Simulation summary

1. zinc-blende CdSe: PET-OMAD-S (machine-learned potential) average volume per atom 28.1 Å^3/atom [experiment: CdSe (P63mc): volume 28.05 Å³/atom (diffraction)]
2. GeSc<sub>2</sub>SeTe<sub>3</sub>, sheet, isotropic in-plane strain of +1%: LDA+SOC (remark: doubtful) workfunction 4.94 eV